Computed values

crystal	space group	theory	enthalpy of formation [eV atom⁻¹]	expt.
Hg7InS6Cl5	P-1	rev-vdW-DF2	-0.5	-
NbN	Fm-3m	r²SCAN0	-1.1	NbN (phase not stated): formation enthalpy = -237.7 kJ/mol (298 K)
zinc-blende BeS	F-43m	PET-OMATPES (a learned potential that was trained on r²SCAN), at its own relaxed structure and not DFT's	-1.2	formation enthalpy = -233 kJ/mol (298 K, thermochemical tables)
Cs2In2(Te4O10)(TeO3)2	P-1	PBEsol	-1.3	-